LaO28Ta4Y11 (C2/m) by HSE => lattice parameter a 18.27 Å, unit cell dimension b 7.434 Å, c lattice constant 10.49 Å
F6SrZn2 (P-31m) by r²SCAN => lattice parameter a 5.308 Å, c lattice constant 5.214 Å
wurtzite-stannite Ag2HgS4Sn, chlorine-for-sulfur substitution (Cl_S) (site 2 of 3), on 1 of 16 sublattice sites by r²SCAN => lattice parameter a 8.153 Å, unit cell dimension b 7.270 Å, c lattice constant 6.848 Å, avg. dopant–NN distance (4 neighbors) 2.974 Å, ΔV_atom/V_atom 2.528 %
CuAu-ordered CuInS2, zinc-for-indium substitution (Zn_In), on 1 of 8 sublattice sites by r²SCAN => lattice parameter a 3.903 Å, c lattice constant 5.475 Å, avg. dopant–NN distance (4 neighbors) 2.347 Å, ΔV_atom/V_atom -1.720 %
MgNb4O10 (P1), Zr substituting for Nb (site 4 of 4), 1 in 8 by r²SCAN => lattice parameter a 5.034 Å, unit cell dimension b 5.648 Å, c lattice constant 6.936 Å, avg. dopant–NN distance (6 neighbors) 2.106 Å, ΔV_atom/V_atom 1.131 %
α-Cu3V2O8 (P-1), Ir substituting for V, 1 in 4 by r²SCAN => lattice parameter a 5.160 Å, unit cell dimension b 5.389 Å, c lattice constant 6.604 Å, avg. dopant–NN distance (4 neighbors) 1.852 Å, ΔV_atom/V_atom 1.513 %
PdPtSi (Pnma), gold-for-palladium substitution (Au_Pd), on 1 of 8 sublattice sites by r²SCAN => lattice parameter a 6.521 Å, unit cell dimension b 3.742 Å, c lattice constant 7.199 Å, avg. dopant–NN distance (13 neighbors) 2.877 Å, ΔV_atom/V_atom 0.928 %
Ba5Al6 (P-6m2), Rb substituting for Ba (5-fold site), 1 in 15 by r²SCAN => lattice parameter a 6.136 Å, c lattice constant 11.22 Å, avg. dopant–NN distance (5 neighbors) 3.879 Å, ΔV_atom/V_atom 1.595 %
Se4V5 (I4/m), lithium-for-vanadium substitution (Li_V) (12-fold site), on 1 of 15 sublattice sites by GGA-PBEsol => lattice parameter a 9.157 Å, c lattice constant 3.294 Å, avg. dopant–NN distance (12 neighbors) 2.668 Å, ΔV_atom/V_atom 0.094 %
La2Sn2O7 (Fd-3m), Ti substituting for La, 1 in 8 by r²SCAN => lattice parameter a 10.67 Å, avg. dopant–NN distance (8 neighbors) 2.510 Å, ΔV_atom/V_atom -1.560 %
PtSrTe (Cmcm) by r²SCAN => lattice parameter a 4.609 Å, unit cell dimension b 7.957 Å, c lattice constant 8.689 Å, theoretical density 8.553 g/cc, mean nearest-neighbour distance 2.911 Å, mean separation ⟨d⟩ between strontium and its 12 closest neighbors 3.432 Å
AlInTi2 (P4/mmm), niobium-for-titanium substitution (Nb_Ti), on 1 of 16 sublattice sites by r²SCAN => lattice parameter a 2.899 Å, c lattice constant 8.343 Å, avg. dopant–NN distance (12 neighbors) 2.923 Å, ΔV_atom/V_atom 0.117 %
RuTe2Zr6 (P-62m) by r²SCAN => lattice parameter a 7.874 Å, c lattice constant 3.636 Å, theoretical density 7.686 g/cc, mean nearest-neighbour distance 2.851 Å, mean separation ⟨d⟩ between tellurium and its 9 closest neighbors 3.010 Å [measured: a = 7.82, c = 3.622 Å (polycrystal, 295 K, synchrotron powder XRD)]
AuCuSn2 (P-1), antimony-for-tin substitution (Sb_Sn) (site 3 of 3), on 1 of 12 sublattice sites by r²SCAN => lattice parameter a 4.283 Å, unit cell dimension b 5.263 Å, c lattice constant 11.26 Å, avg. dopant–NN distance (6 neighbors) 2.806 Å, ΔV_atom/V_atom 0.493 %
MnP-type PdSi (Pnma) by r²SCAN => lattice parameter a 5.608 Å, unit cell dimension b 3.435 Å, c lattice constant 6.129 Å, theoretical density 7.568 g/cc, mean nearest-neighbour distance 2.439 Å, shortest interatomic distance d_min 2.439 Å [measured: a = 5.599, b = 3.381, c = 6.133 Å (diffraction, on the paper's own axes), density 7.693 g/cm³ (MnP type, X-ray density)]
Br4Li2Mg (Cmmm), bismuth-for-magnesium substitution (Bi_Mg), on 1 of 8 sublattice sites by HSE => lattice parameter a 7.848 Å, unit cell dimension b 11.03 Å, c lattice constant 3.963 Å, avg. dopant–NN distance (6 neighbors) 2.997 Å, ΔV_atom/V_atom 2.733 %